Calculated properties

RhO2 (space group P42/mnm), (100) surface, 8.9 Å film by DFT-PBEsol → surface energy 1.78 J/m2
TiIrO₄(010) surface (space group Cmmm, orthorhombic), film thickness 9.7 Å by RPBE → work function 5.73 eV
MnP-type chromium phosphide(001) surface, film thickness 5.9 Å by DFT (LDA) (remark: doubtful) → density of states within about 0.2 eV of the Fermi level 1.258 states/eV per atom
CoCu₅ (space group R3̄m, rhombohedral), neutral Cu-on-Co antisite (Cu_{Co}), 24-atom simulation cell, Cu-rich chemical potentials by WC (remark: doubtful: it includes the strain energy of another functional's geometry) → formation energy 3.26 eV
ordered W₀.₅Mo₀.₅SSe (space group Pm, monoclinic), neutral Mo-on-W antisite (Mo_{W}) (next to 4 S and 2 Se), pure-element reservoirs, 24-atom supercell by vdW-DF-cx (remark: doubtful: it includes the strain energy of another functional's geometry) → formation energy -0.34 eV
Si₄GeC₃ (space group P4̄3m, cubic) by DFT-PBE (remark: doubtful) → density of states within about 0.4 eV of the Fermi level 0.096 states/eV per atom
chalcopyrite CdSiAs2 (space group I-42d), Zn substituting for Cd, 1 in 8 by PBE0@PBE → computed widest gap near the Fermi level 1.950 eV, computed gap between filled and empty levels 1.950 eV [experiment: undoped CdSiAs2 (I-42d): band gap 1.6 eV]
InGa₂P₂As(010) surface (space group Imm2, orthorhombic), film thickness 6.0 Å by PW91 → ionization potential 4.92 eV
InGa₂Al₃As₂P₄ (space group P1, triclinic), neutral Al vacancy (V_{Al}) (site 3 of 3), pure-element reservoirs, 36-atom supercell by r2SCAN+D4 (remark: doubtful: it includes the strain energy of another functional's geometry) → formation energy 4.98 eV
SrCaPb6 (space group P4/mmm) by DFT-r2SCAN → volume 30.7 Å³/atom
Y2Sc2In2GaN7 (space group Imm2) by DFT-PBEsol → electron effective mass 0.38 m_e
orthorhombic calcium fluoride, neutral F vacancy (V_{F}) (3-fold site), 24-atom simulation cell, Ca-rich chemical potentials by DFT-PBE (remark: doubtful: it includes the strain energy of another functional's geometry) → formation energy 0.83 eV
W₃Si₄Ge₂ (space group Fmm2, orthorhombic) by SevenNet-l3i5 (machine-learned potential) → formation energy -0.22 eV/atom
wurtzite silver bromide(112̄0) surface, film thickness 4.4 Å by DFT-r2SCAN (remark: doubtful: it includes the strain energy of another functional's geometry) → surface energy 0.14 J/m2
pyrite copper disulfide(001) surface, film thickness 11.6 Å by r2SCAN+D4 → density of states within about 0.2 eV of the Fermi level 0.467 states/eV per atom
Fe₂GaN(100) surface (space group P2₁, monoclinic), film thickness 8.1 Å by DFT-PBEsol → magnetic moment 0.56 μB/atom